Computed values

## rhombohedral Al<sub>4</sub>C<sub>3</sub> [R-3m, #166]
PBEsol results
calculated smallest direct gap: 1.951 eV

## 2H-AuAlO<sub>2</sub>(10-10) slab [P6<sub>3</sub>/mmc, #194], 10.2 Å thick film
HSE06@PBE results
calculated smallest direct gap: 2.320 eV

## tetragonal GeO<sub>2</sub>
PBE0@PBE results
calculated smallest direct gap: 4.301 eV
measured: band gap = 4.68 eV (rutile, 10 K, optical absorption)

## HfO<sub>2</sub>(010) slab [P2<sub>1</sub>2<sub>1</sub>2, #18], 5.1 Å thick film
HSEsol results
calculated smallest direct gap: 4.378 eV
measured: bulk HfO2 (phase not stated): smallest direct gap = 5.9 eV

## Al<sub>2</sub>NP(11-20) slab [P3m1, #156], 3.4 Å thick film
HSE06 results
calculated smallest direct gap: 3.738 eV

## ZnO(10-10) slab, 5.7 Å thick film
PBEsol results
calculated smallest direct gap: 1.570 eV
measured: bulk ZnO (P63mc): band gap = 3.44 eV

## LiAuI4 [P21/c], sheet, 2 layers
r2SCAN+D3(BJ) results
calculated smallest direct gap: 0.936 eV

## Sb<sub>2</sub>SeTe<sub>2</sub> [R3m, #160], sheet, 2L
PBEsol+D3(BJ) results
calculated smallest direct gap: 0.397 eV
measured: bulk Sb2SeTe2 (alloy, R-3m): band gap = 0.24 eV (300 K, infrared transmission)

## In2SeS [Pmn21], (100) surface, 6.1 Å film
HSE06@PBE results
calculated smallest direct gap: 1.477 eV

## LuYO<sub>3</sub>(11-20) slab [P3m1, #156], 5.4 Å thick film
HSE06@PBE results
calculated smallest direct gap: 3.978 eV

## M'-type YTaO<sub>4</sub>(010) slab, 16.3 Å thick film
HSE06@PBE results
calculated smallest direct gap: 6.178 eV
measured: bulk YTaO4 (C2/c): band gap = 5.0 eV (transmittance)

## InI [Cmcm, #63], sheet, 2L
PBE0@PBE results
calculated smallest direct gap: 2.894 eV